Computed values

At the TPSS level, tetragonal LaCuGa₃ in I4mm, No. 107 (+2% uniaxial deformation along [110], cell otherwise fixed) shows a density of states within about 0.2 eV of the Fermi level of 0.345 states/eV per atom. According to PET-OMAD-S (machine-learned potential), monoclinic TaNbN in Cm, No. 8 has a bulk modulus of 248 GPa. According to WC, orthorhombic GeSnC in Ima2, No. 46 (P = 9 GPa) has a volume of 16.5 Å³/atom. At the RPA@r2SCAN level, rhombohedral W₂Mn₃Co in R3̄m, No. 166 shows a formation energy of -0.01 eV/atom. At the r2SCAN+D3(BJ) level, tetragonal CO₂ in P4₂/mnm, No. 136 (P = 2 GPa) shows a volume of 12.2 Å³/atom. In experiments on CO2 (Pa-3) at ambient pressure, the volume is 14.82 Å³/atom (150 K, diffraction). According to DFT (PBEsol), tetragonal V₂Mn₄GeSi in I4mm, No. 107 has an energy relative to the P4/mmm order with 100% unlike pairs of 83.91 meV/atom, a Poisson's ratio (Hill average) of 0.295, a longitudinal speed of sound in a polycrystal of 7.111 km/s, a transverse speed of sound in a polycrystal of 3.831 km/s and an elastic Debye temperature of 567.2 K. According to DFT (LDA), tetragonal Mg₅RhAg in P4/mmm, No. 123 has a density of states within about 0.2 eV of the Fermi level of 0.419 states/eV per atom. According to WC, monoclinic Sr₃Zn₄Si₂ in C2/m, No. 12 has a volume of 23.4 Å³/atom. At the DFT (LDA) level, tetragonal ZnZr₄In₅ in P4/mmm, No. 123 (fixed MgZr₄In₅ cell) shows a calculated band gap of 0.00 eV. According to DFT (LDA), tetragonal Sc₂HfIn in P4/mmm, No. 123 has a volume of 21.2 Å³/atom. At the PET-OMat-S (machine-learned potential) level, orthorhombic RuPd₃Ir₂Si₃ in Amm2, No. 38 shows a volume of 14.4 Å³/atom. At the hybrid DFT (HSE06) level, PtAg3 in Pm-3m (at 12 GPa) (remark: doubtful: the k-mesh, or the interpolation on it, may be too coarse) shows a density of states within about 0.2 eV of the Fermi level of 0.266 states/eV per atom and a mean Fermi velocity of 10.88 10⁵ m/s. At the PBEsol+DMFT level, trigonal MnAs₂Se₂ in P3̄m1, No. 164 shows a largest lasting moment of a d shell in the paramagnet of 3.150 μB and a largest instantaneous moment of a d shell of 3.417 μB. According to DFT (PBEsol), tetragonal BaLaAl₂O₆ in P4/mmm, No. 123 has a density of states within about 0.2 eV of the Fermi level of 0.743 states/eV per atom. At the hybrid DFT (HSE06) level, monoclinic La₂Ni₄Sb₂CN in C2/m, No. 12 (uniaxially strained by -1.5% along [010]) shows a density of states within about 0.2 eV of the Fermi level of 0.402 states/eV per atom, an energy relative to the unstrained cell of 1.416 meV/atom and a uniaxial stress, positive in tension of -1.782 GPa. At the DFT (PBEsol) level, Ag4InSn2Sb in I4/mmm shows a calculated band gap of 0.00 eV.